## CuZn2As2O8 (space group P-1)
r2SCAN meta-GGA results
minimum optical phonon frequency ω_min at the Γ point (imaginary modes negative): 96.11 1/cm

## monoclinic SrAu2In5 (space group C2/m)
HSE06 hybrid DFT results
computed band-gap energy: 0.0 eV

## trigonal MgCd2S2Te (space group P3m1), biaxial ε∥ = +1.5%, (0001) plane
HSE06 hybrid DFT results
computed lowest direct bandgap: 1.101 eV
elastic strain energy: 3.415 meV atom⁻¹
mean in-plane stress σ∥ (positive = tensile): 1.298 GPa

## tetragonal Zr2Sn (space group I4/mmm)
HSE06 hybrid DFT results
minimum optical phonon frequency ω_min at the Γ point (imaginary modes negative): 153.1 1/cm

## rhombohedral InGa3AlN5 (space group R3m), biaxial ε∥ = +0.8%, (0001) plane
DFT-LDA results
computed band-gap energy: 0.9 eV

## triclinic Ag2InGaSeTe3 (space group P1), external pressure of 6 GPa
HSE06 hybrid DFT results
computed lowest direct bandgap: 1.415 eV

## Y3SbSe2 (space group Immm)
GGA-PBEsol results
ΔHf: -1.6 eV/atom

## monoclinic Pb2ZnS3 (space group C2/m)
GGA-PBEsol results
θD^el: 198.6 K

## InGa3Te3S (space group P3m1), +2% biaxial strain in the (0001) plane, other dimensions held
rVV10 results
elastic strain energy: 6.157 meV atom⁻¹
mean in-plane stress σ∥ (positive = tensile): 1.543 GPa

## palmierite-type Ba3Nb2O8 (space group R-3m)
MACE-MPA-0 (machine-learned potential) results
volume per atom: 18 A^3/atom
measured: volume = 17.29 Å³/atom (diffraction)

## CrB-type NbB (space group Cmcm)
r2SCAN meta-GGA results
density of states N(E) averaged over approximately EF ± 0.2 eV: 0.234 states/eV per atom
avg. Fermi velocity vF: 5.892 10⁵ m/s

## monoclinic CoPt7Ge2 (space group Cm)
GGA-PBEsol results
degree of spin polarisation around EF: -35.01 %
Voigt–Reuss–Hill shear modulus: 60.20 GPa
VRH-averaged elastic modulus E: 164.7 GPa
largest single-site spin moment (m_max): 1.667 μB
VRH Poisson's ratio: 0.368
longitudinal sound speed in the polycrystalline material: 4.138 km/s